Calculated properties

With Boltzmann equation in r2SCAN+rVV10, we obtain for monoclinic InAl2P3 in Cc a Wigner coherence term as a fraction of the total lattice thermal conductivity at 300 K (r2SCAN, Boltzmann transport) of 0.47 %, a ratio of largest to smallest principal lattice thermal conductivity at 300 K from the phonon Boltzmann equation at the r²SCAN level of 1.20, a smallest principal value of the lattice thermal conductivity tensor at 300 K from the Boltzmann transport equation with r²SCAN of 22.31 W m⁻¹ K⁻¹, a mean relative spectral width of the phonon modes at 300 K from Boltzmann transport theory at the r²SCAN level of 0.50 % and an average κ_lat (r2SCAN+vdW, 300 K) of 24.8 W m⁻¹ K⁻¹.

Calculations on YbBr2 in Pnnm with Boltzmann equation in r2SCAN yield a Wigner coherence term as a fraction of the total lattice thermal conductivity at 300 K (r2SCAN, Boltzmann transport) of 8.93 %, a ratio of largest to smallest principal lattice thermal conductivity at 300 K from the phonon Boltzmann equation at the r²SCAN level of 1.38, a smallest principal value of the lattice thermal conductivity tensor at 300 K from the Boltzmann transport equation with r²SCAN of 0.83 W m⁻¹ K⁻¹, a mean relative spectral width of the phonon modes at 300 K from Boltzmann transport theory at the r²SCAN level of 4.04 % and an avg. lattice thermal conductivity (LTC) at 300 K with the r2SCAN meta-GGA of 1.01 W m⁻¹ K⁻¹.

With Boltzmann equation in r2SCAN+rVV10, we obtain for SnSb2Te4 in R-3m a Wigner coherence term as a fraction of the total lattice thermal conductivity at 300 K (r2SCAN, Boltzmann transport) of 19.65 %, a mean relative spectral width of the phonon modes at 300 K from Boltzmann transport theory at the r²SCAN level of 3.83 % and a direction-averaged lattice contribution to the thermal conductivity at 300 K from Boltzmann transport theory at the r2SCAN level of 1.18 W m⁻¹ K⁻¹. In experiments on it, the thermal conductivity is 0.56 W/(m K) (320 K, less the electrons' part).

Calculations on rhombohedral Li7SbO6 in R3 with Boltzmann equation in r2SCAN yield a Wigner coherence term as a fraction of the total lattice thermal conductivity at 300 K (r2SCAN, Boltzmann transport) of 14.88 %, a ratio of largest to smallest principal lattice thermal conductivity at 300 K from the phonon Boltzmann equation at the r²SCAN level of 1.37, a smallest principal value of the lattice thermal conductivity tensor at 300 K from the Boltzmann transport equation with r²SCAN of 4.37 W m⁻¹ K⁻¹, a mean relative spectral width of the phonon modes at 300 K from Boltzmann transport theory at the r²SCAN level of 3.57 % and an avg. lattice thermal conductivity (LTC) at 300 K with the r2SCAN meta-GGA of 4.92 W m⁻¹ K⁻¹.

Calculations on orthorhombic K2NaInSb2 in Cmce with Boltzmann equation in r2SCAN+rVV10 yield a Wigner coherence term as a fraction of the total lattice thermal conductivity at 300 K (r2SCAN, Boltzmann transport) of 8.60 %, a ratio of largest to smallest principal lattice thermal conductivity at 300 K from the phonon Boltzmann equation at the r²SCAN level of 2.08, a smallest principal value of the lattice thermal conductivity tensor at 300 K from the Boltzmann transport equation with r²SCAN of 0.89 W m⁻¹ K⁻¹, a mean relative spectral width of the phonon modes at 300 K from Boltzmann transport theory at the r²SCAN level of 1.63 % and an average κ_lat (r2SCAN+vdW, 300 K) of 1.5 W m⁻¹ K⁻¹.

With Boltzmann equation in r2SCAN, we obtain for rhombohedral CaSnO3 in R-3 a Wigner coherence term as a fraction of the total lattice thermal conductivity at 300 K (r2SCAN, Boltzmann transport) of 2.30 %, a lattice thermal conductivity anisotropy κ_max/κ_min at 300 K (r2SCAN) of 1.45, a smallest principal value of the lattice thermal conductivity tensor at 300 K calculated with the r²SCAN functional of 9.51 W m⁻¹ K⁻¹, a mean phonon Γ/ω (r2SCAN, 300 K) of 1.5 % and a direction-averaged lattice contribution to the thermal conductivity at 300 K from Boltzmann transport theory at the r2SCAN level of 12.39 W m⁻¹ K⁻¹. As measured, CaSnO3 (Pnma) has a thermal conductivity of 0.0327 W/(cm K) (318.7 K, specimen density 5.08 g/cm3, 0.57% water absorption).

Calculations on orthorhombic Li2PtO2 in Immm with Boltzmann equation in r2SCAN yield a Wigner coherence term as a fraction of the total lattice thermal conductivity at 300 K (r2SCAN, Boltzmann transport) of 2.07 %, a ratio of largest to smallest principal lattice thermal conductivity at 300 K from the phonon Boltzmann equation at the r²SCAN level of 3.65, a smallest principal value of the lattice thermal conductivity tensor at 300 K from the Boltzmann transport equation with r²SCAN of 7.26 W m⁻¹ K⁻¹, a mean relative spectral width of the phonon modes at 300 K from Boltzmann transport theory at the r²SCAN level of 3.51 % and an avg. lattice thermal conductivity (LTC) at 300 K with the r2SCAN meta-GGA of 14.3 W m⁻¹ K⁻¹.

Calculations on RaNb8O14 in Pbam with Boltzmann equation in r2SCAN yield a Wigner coherence term as a fraction of the total lattice thermal conductivity at 300 K (r2SCAN, Boltzmann transport) of 7.29 %, a ratio of largest to smallest principal lattice thermal conductivity at 300 K from the phonon Boltzmann equation at the r²SCAN level of 1.40, a smallest principal value of the lattice thermal conductivity tensor at 300 K from the Boltzmann transport equation with r²SCAN of 5.23 W m⁻¹ K⁻¹, a mean relative spectral width of the phonon modes at 300 K from Boltzmann transport theory at the r²SCAN level of 1.29 % and a direction-averaged lattice contribution to the thermal conductivity at 300 K from Boltzmann transport theory at the r2SCAN level of 6.10 W m⁻¹ K⁻¹.

With Boltzmann equation in r2SCAN, we obtain for Na5SiAs3 in P21/c a Wigner coherence term as a fraction of the total lattice thermal conductivity at 300 K (r2SCAN, Boltzmann transport) of 43.97 %, a ratio of largest to smallest principal lattice thermal conductivity at 300 K from the phonon Boltzmann equation at the r²SCAN level of 1.28, a smallest principal value of the lattice thermal conductivity tensor at 300 K from the Boltzmann transport equation with r²SCAN of 0.61 W m⁻¹ K⁻¹, a mean relative spectral width of the phonon modes at 300 K from Boltzmann transport theory at the r²SCAN level of 3.85 % and a direction-averaged lattice contribution to the thermal conductivity at 300 K from Boltzmann transport theory at the r2SCAN level of 0.68 W m⁻¹ K⁻¹.

Calculations on hexagonal RaSn3O4 in P-62c with Boltzmann equation in r2SCAN yield a Wigner coherence term as a fraction of the total lattice thermal conductivity at 300 K (r2SCAN, Boltzmann transport) of 3.47 %, a ratio of largest to smallest principal lattice thermal conductivity at 300 K from the phonon Boltzmann equation at the r²SCAN level of 4.04, a smallest principal value of the lattice thermal conductivity tensor at 300 K calculated with the r²SCAN functional of 2.09 W m⁻¹ K⁻¹, a mean relative spectral width of the phonon modes at 300 K from Boltzmann transport theory at the r²SCAN level of 2.06 % and a direction-averaged lattice contribution to the thermal conductivity at 300 K from Boltzmann transport theory at the r2SCAN level of 4.21 W m⁻¹ K⁻¹.

With Boltzmann equation in r2SCAN+rVV10, we obtain for cubic GeSi7 in P-43m a Wigner coherence term as a fraction of the total lattice thermal conductivity at 300 K (r2SCAN, Boltzmann transport) of 0.37 %, a ratio of largest to smallest principal lattice thermal conductivity at 300 K from the phonon Boltzmann equation at the r²SCAN level of 1.00, a smallest principal value of the lattice thermal conductivity tensor at 300 K from the Boltzmann transport equation with r²SCAN of 67.48 W m⁻¹ K⁻¹, a mean relative spectral width of the phonon modes at 300 K from Boltzmann transport theory at the r²SCAN level of 0.31 % and a direction-averaged lattice contribution to the thermal conductivity at 300 K from Boltzmann transport theory at the r2SCAN level of 67.48 W m⁻¹ K⁻¹.

With Boltzmann equation in r2SCAN+rVV10, we obtain for monoclinic Zn2TeS in Cm a Wigner coherence term as a fraction of the total lattice thermal conductivity at 300 K (r2SCAN, Boltzmann transport) of 0.84 %, a ratio of largest to smallest principal lattice thermal conductivity at 300 K from the phonon Boltzmann equation at the r²SCAN level of 1.29, a smallest principal value of the lattice thermal conductivity tensor at 300 K from the Boltzmann transport equation with r²SCAN of 9.69 W m⁻¹ K⁻¹, a mean relative spectral width of the phonon modes at 300 K from Boltzmann transport theory at the r²SCAN level of 1.50 % and a direction-averaged lattice contribution to the thermal conductivity at 300 K from Boltzmann transport theory at the r2SCAN level of 11.03 W m⁻¹ K⁻¹.